Simulation summary

Compound, Space group, System, Theory, Remark, Result, measured
CdIn2S4, R-3m, -, PET-MAD-S 1.6+D3(BJ) (machine-learned potential), -, volume 22 Å3/atom, CdIn2S4 (Fd-3m): volume 22.48 Å³/atom (diffraction)
Mo2S2SeTe, -, "2D sheet, under an in-plane biaxial strain of +1.6%", MGGAC, -, electron effective mass m* 0.49 m0, -
NbCoSr2O6, Fm-3m, -, DFT (r2SCAN), -, heat of formation -2.8 eV/atom, -
YCuS2, P-4m2, -, PET-OMat-S (machine-learned potential), -, heat of formation -1.2 eV/atom, -
RuTi2O6, P312, on the lattice of TaTi2O6, DFT (r2SCAN), -, magnetic moment 0.2 μB/atom, -
C8H7NO2, P21, -, evGW0@r2SCAN, -, calculated lowest direct band-gap energy E_dir 4.898 eV, -
InAgSeTe, R3m, -, DFT (PBEsol), doubtful, mean Fermi speed 3.456 10⁵ m/s, -
CdMgSSe, R3m, -, hybrid DFT (HSE06), -, lattice parameter along the a axis 4.181 Å; c-axis lattice parameter 40.94 Å; theoretical density 3.983 g/cc; avg. NN distance r_NN 2.529 Å; shortest Mg–X distance (X in the first shell) 2.448 Å; distance from magnesium to the furthest atom in its first coordination sphere 2.575 Å, -
C8H9NOS, P-1, -, HISS, -, calculated lowest direct band-gap energy E_dir 5.026 eV, -
Sn3ZnMg2O6, Cm, -, hybrid DFT (HSE06), -, electron effective mass m* 0.30 m0, -
ZrHfB, C2/m, -, DFT (r2SCAN), -, volume 17 Å3/atom, -
In4GeS3, I4/mmm, -, MS-PBEl, doubtful: it includes the strain energy of another functional's geometry, heat of formation -0.2 eV/atom, -
NbLuSe4, C2/c, -, DFT (r2SCAN), -, volume 24 Å3/atom, -
Fe6GeO8, Fm-3m, at p = 6 GPa, PBEsol+SOC, -, mean density of states in a window of roughly ±0.4 eV centred on E_F 0.826 states/eV per atom; largest local magnetic moment (spin contribution) 1.969 μB; largest absolute orbital contribution to an atom's magnetic moment 0.073 μB, -
InCuCo4, F-43m, -, hybrid DFT (HSE06), -, mean density of states in a window of roughly ±0.2 eV centred on E_F 0.436 states/eV per atom; spin polarisation of the electronic states near the Fermi level -39.31 %; largest local magnetic moment (spin contribution) 1.888 μB, -
W2Se3I2Br2, P1, -, rev-vdW-DF2, -, calculated electronic band gap 0.0 eV, -